Computed values

Task: estimate the r2SCAN+rVV10 result for a (10-14) slab of SbSc2Te (R-3m).
Answer: work function Φ 3.55 eV

Q: What does r2SCAN+rVV10 give for Li2Rb2Se4Zr (C222)?
A: The density ρ is 3.73 g/cm³, the formation energy with respect to competing phases is 32 meV per atom and the crystal binding energy relative to isolated atoms is 3.91 eV per atom.

Task: estimate the G0W0@r2SCAN (with r2SCAN's spin-orbit coupling added) result for In2S4Te (I4/m).
Answer: calculated direct bandgap Eg,dir (G0W0 with SOC) 2.92 eV and calculated minimum direct gap minus fundamental gap from G0W0 with spin-orbit coupling 0.21 eV

Task: estimate the r2SCAN result for C5ScTaZr3 (R3m).
Answer: G 169 GPa and Young's modulus E 406 GPa

Q: What does r2SCAN give for Mg31P32Ru32Sr (Cm)?
A: The density ρ is 5.95 g/cm³, the formation energy with respect to competing phases is 27 meV per atom, the crystal binding energy relative to isolated atoms is 4.48 eV per atom and the total DOS at the Fermi energy is 0.41 per eV per atom.

Q: What does r2SCAN+rVV10 give for a (100) slab of N2RbV (I-42d)?
A: The surface formation energy is 1.54 J/m².

Task: estimate the r2SCAN+rVV10 result for a neutral vacant Bi site (Va_{Bi}) in Bi8Se3 (R-3m) (Bi-rich conditions).
Answer: defect formation enthalpy ΔHf 0.46 eV

Task: estimate the r2SCAN+rVV10 result for the (001) surface of Y4Ga2N (I4/mmm).
Answer: work function Φ 2.94 eV

Task: estimate the r2SCAN result for a (221) slab of L12 Fe3Ge.
Answer: work function Φ 4.30 eV

Q: What does r2SCAN give for CuGeP3Si (Cm)?
A: The atomic volume is 18.5 A^3/atom.

In experiments on InO3Y (P63cm), the band gap is 3.8 eV (powder, diffuse reflectance edge).
Q: What does r2SCAN give for InO3Y (R-3)?
A: The calculated band gap Eg is 3.65 eV.

Q: What does r2SCAN+U give for Mg2O8Ru3 (C2/m)?
A: The maximum magnetic moment on an individual atom is 1.24 μB, the μ0M is 0.00 T and the lowest energy among non-FM spin configurations, referenced to FM is -21 meV per magnetic atom.

Q: What does DD-RSH-CAM with spin-orbit coupling give for Bi2Ge3O9 (P63/m)?
A: The calculated band gap Eg is 5.76 eV.

Q: What does r2SCAN give for the (10-10) surface of hexagonal antiperovskite Ba3SbN (P63/mmc)?
A: The ionization potential is 3.19 eV.

Task: estimate the r2SCAN result for FeSn2 (I4/mcm).
Answer: lowest antisite pair formation energy 2.95 eV

Q: What does r2SCAN give for a (105) slab of Mo4Nb3Ti2 (I4/mmm)?
A: The work function Φ is 4.08 eV.

Q: What does r2SCAN give for Hf15OsGe16 (Cm) (no spin)?
A: The atomic volume is 18.0 A^3/atom.

Q: What does constrained RPA (on r2SCAN's bands without spin) give for MgMo2O4 (Fd-3m) (bands: r2scan)?
A: The U_cRPA (frontier d bands) is 3.7 eV, the constrained-RPA Hund's rule coupling in the frontier d manifold is 0.36 eV, the U_cRPA/W for the frontier d states is 1.16 and the ratio (cost of electron transfer between two ions)/(orbital broadening by hopping) is 1.40.

Q: What does r2SCAN+U give for the (201) surface of Cu2NiSiO5 (C2/m)?
A: The surface formation energy is 1.02 J/m².

Task: estimate the r2SCAN+rVV10 result for Br6Li2Mo (R-3).
Answer: density ρ 4.32 g/cm³, formation energy with respect to competing phases -6 meV per atom and crystal binding energy relative to isolated atoms 3.16 eV per atom

Q: What does r2SCAN give for Cu2PS4 (I-4)?
A: The G is 26 GPa and the Young's modulus E is 68 GPa.

Q: What does PBEsol give for HfN6Zr4 (C2/m)?
A: The bulk elastic modulus is 226 GPa.

Task: estimate the r2SCAN result for a (107) slab of Au4Cu3 (I4/mmm).
Answer: work function Φ 4.99 eV

Task: estimate the r2SCAN+rVV10 result for a (100) slab of P-AlCTi3.
Answer: surface formation energy 2.28 J/m²

Q: What does r2SCAN+rVV10 give for Bi4S9Sb2 (C2/c)?
A: The density ρ is 5.46 g/cm³, the formation energy with respect to competing phases is 75 meV per atom and the crystal binding energy relative to isolated atoms is 3.23 eV per atom.

Task: estimate the the study of a defect (r2SCAN+rVV10, against HSE06's band edges) result for As on S's site in 2H-WS2 (P63/mmc).
Answer: E_form (mid-gap Fermi level, growth conditions favoring the defect) 0.21 eV

Experiment gives GdRh3B (Pm-3m) a band gap of 0 eV (metallic, no gap).
Q: What does r2SCAN give for GdRh3B (Pm-3m)?
A: The calculated band gap Eg is 0.00 eV.

Q: What does r2SCAN give for Hf2MnSi2 (C2/m)?
A: The atomic volume is 16.1 A^3/atom.

Q: What does r2SCAN give for F at an interstitial site (F_{i}) in N3ScW (R3c) (remark: with one N atom pushed out of its site)?
A: The volume change on inserting one F atom is 14.7 Å^3.

Q: What does r2SCAN give for FeLu8O32Y7 (Cm)?
A: The E_form is -3.07 eV per atom.

Task: estimate the DD-RSH-CAM with spin-orbit coupling result for Ag2K2Se4Sn (P2/c).
Answer: calculated lowest direct band-to-band transition energy minus band gap in DD-RSH-CAM 0.00 eV

Q: What does r2SCAN+rVV10 give for Ge2MnSe4 (C2/m)?
A: The maximum magnetic moment on an individual atom is 4.40 μB, the μ0M is 0.00 T and the lowest energy among non-FM spin configurations, referenced to FM is -7 meV per magnetic atom.